Calculated properties

Experiment gives unstrained CO2 (Pa-3) a volume of 14.82 Å³/atom (150 K, diffraction). According to rVV10, CO2-III [Cmce] (+1.5% biaxial strain in the (010) plane) has a volume of 14.2 A^3/atom.
According to PBE+U, monoclinic manganese iron vanadium oxide MnFeV₃O₁₀ [C2/m] has a volume of 12.3 A^3/atom.
According to HSE12, AlB2 [P6/mmm] has a volume of 8.4 A^3/atom.
According to HSE12, tetragonal TiNi₅Cu₂ intermetallic [I4/mmm] (under biaxial strain of +0.8% in the (001) plane) has a volume of 11.2 A^3/atom.
According to PBEsol, trigonal Pb₅SnS₃Te₃ [P3m1] (ε_[0001] = +1.2%, uniaxial) has a volume of 28.9 A^3/atom.
According to PBEsol, tetragonal yttrium palladium selenide YPd₅Se [P4/mmm] (ε_[001] = +3%, uniaxial) has a volume of 16.9 A^3/atom.
At the PET-OMat-S (machine-learned potential) level, trigonal cobalt gallium germanide Co₂Ga₂Ge [P3̄m1] (under biaxial strain of +1% in the (0001) plane) shows a volume of 14.0 A^3/atom.
At the GFN1-xTB (tight binding) level, monoclinic Ge₃SiC₂ [Cm] shows a volume of 15.9 A^3/atom.
In experiments on unstrained SnO2 (P42/mnm), the volume is 11.97 Å³/atom (diffraction). At the PBEsol level, rutile SnO₂ (under biaxial strain of -1.5% in the (100) plane) shows a volume of 12.1 A^3/atom.
According to r2SCAN, cubic SrZnYTaO₆ [F4̄3m] has a volume of 12.5 A^3/atom.
At the LDA level, hexagonal calcium niobium boride CaNbB₄ [P6/mmm] shows a volume of 10.0 A^3/atom.
At the PBEsol level, tetragonal hafnium manganese arsenide HfMn₂As₂ [I4/mmm] shows a volume of 14.6 A^3/atom.
In the lab, unstrained GaS (P63/mmc) shows a volume of 21.57 Å³/atom (diffraction). At the PET-OMAD-S+D3(BJ) (machine-learned potential) level, GaS [R-3m] (+1.2% uniaxial strain along [11-20]) shows a volume of 20.4 A^3/atom.
According to r2SCAN, tetragonal lead zinc sulfide PbZnS₂ [P4/mmm] has a volume of 21.8 A^3/atom.
At the r2SCAN level, rhombohedral Li₃AsS₃Te [R3m] shows a volume of 29.1 A^3/atom.
Measurements on unstrained MnCoSi (Pnma) find a volume of 12.27 Å³/atom (diffraction). According to r2SCAN, orthorhombic MnCoSi [Pnma] (+1% uniaxial strain along [010]) has a volume of 12.1 A^3/atom.
At the PBEsol level, tetragonal calcium magnesium lead phosphide CaMgPb₂P₄ [I4̄] shows a volume of 28.2 A^3/atom.
At the PBEsol level, tetragonal hafnium niobium nitride Hf₄NbN₄ [I4/m] (P = 20 GPa) shows a volume of 11.5 A^3/atom.
In experiments on Ti (P63/mmc), the volume is 17.66 Å³/atom (diffraction). At the rSCAN level, fcc Ti shows a volume of 17.3 A^3/atom.
At the PBEsol level, Cr2PtCu [P4/mmm] shows a volume of 12.7 A^3/atom.
According to MACE-MPA-0 (machine-learned potential), WAs [P4/nmm] has a volume of 15.7 A^3/atom.
According to MACE-MPA-0+D3(BJ) (machine-learned potential), monoclinic Sb₈Se₅STe₆ [Cm] (ε_[100] = +3%, uniaxial) has a volume of 28.9 A^3/atom.
Experiment gives NbCrN (P4/nmm) a volume of 11.36 Å³/atom (diffraction). At the MACE-MPA-0 (machine-learned potential) level, NbCrN [P4/nmm] shows a volume of 11.3 A^3/atom.
According to PET-OMat-S+D3(BJ) (machine-learned potential), trigonal Ga₃Al₃P₄N₂ [P3m1] (under biaxial strain of -2.4% in the (112̄0) plane) has a volume of 16.2 A^3/atom.